First-principles data

Crystal	Space group	System	Method	Remark	Result	experimental value
SiO2	Ima2	+1.5% biaxial strain in the (001) plane	non-SCC DFTB (tight binding)	-	cell volume per atom 17.3 Å3/atom	unstrained SiO2 (P3221): volume 12.56 Å³/atom (diffraction)
zinc-blende gallium monoarsenide	-	-	GGA-PBE	-	B0 61 GPa	bulk modulus 74.8 GPa (single crystal, 300 K, from single-crystal elastic constants)
orthorhombic In2Al2PBi3	#25	-	MACE-MPA-0 (machine-learned potential)	-	cell volume per atom 32.3 Å3/atom	-
WVO4	Cmmm	-	CHGNet 0.3.0 (machine-learned potential)	doubtful: it relaxed to a cell whose proportions differ from the given one's by over 8%	cell volume per atom 11.5 Å3/atom	-